Crystal & Symmetry & Case & Theory & Remark & Mean atomic volume [A^3/atom] & measured \\
\hline
ZnSnPAs & R3m & - & AM05 & - & 24 & - \\
LaNiZnGe$_2$ & I$\bar{4}$m2 & - & SevenNet-l3i5 (machine-learned potential) & - & 19 & - \\
Zr$_6$Sn$_2$O & P$\bar{3}$m1 & - & PBEsol & - & 19 & - \\
HfZrSn2Se8 & I-4m2 & - & rev-vdW-DF2 & - & 28 & - \\
L12 Co$_3$Al & - & - & OFR2 & - & 11 & - \\
Y$_3$PtAl$_3$Si$_2$ & P$\bar{6}$2m & - & r2SCAN+rVV10 & - & 19 & - \\
Ga$_3$AlP$_3$Sb & Amm2 & - & PBEsol & - & 22 & - \\
K2NiF4-type Ba$_2$ZrO$_4$ & - & - & LDA & - & 16 & volume = 17.16 Å³/atom (diffraction) \\
Y$_2$O$_2$BrI & P4mm & - & HSE06+D3(BJ) & - & 21 & - \\
YAu & Cmcm & - & PET-OMat-S (machine-learned potential) & - & 24 & YAu (Pm-3m): volume = 22.54 Å³/atom (diffraction) \\
NbNi5 & Cmmm & - & HSE06 & - & 11 & - \\
ordered Sn$_{0.5}$Ge$_{1.5}$C & P3m1 & - & PET-MAD-S 1.6 (machine-learned potential) & - & 17 & - \\
Mg6Pd2Al & P-3m1 & - & HISS & - & 18 & - \\
Nb$_2$Ta$_2$GeSi & P4mm & - & optB86b-vdW & - & 17 & - \\
Na$_4$LiInO$_4$ & C2 & - & HSE06 & - & 14 & - \\
InGaAl2Sb2As2 & Cm & - & PBEsol & - & 22 & - \\
CaMn2O8 & P-3m1 & - & r2SCAN+rVV10 & - & 14 & - \\
MgZr & P4/nmm & - & LAK & doubtful: it relaxed to a cell whose proportions differ from the given one's by over 8% & 23 & - \\
W$_8$NbMo & P$\bar{1}$ & - & optB86b-vdW & - & 16 & - \\
BSe & R$\bar{3}$m & under biaxial strain of -2% in the (0001) plane & LDA & - & 15 & - \\
HfCo2Ga & Fm-3m & - & HSE06 & doubtful & 15 & - \\
ReFeNi & P3m1 & - & WC & not the ground state & 12 & - \\
Sb$_2$O$_2$Se & I4/mmm & - & LDA & - & 16 & - \\
BaSnF6 & Cmme & - & r²SCAN & - & 15 & - \\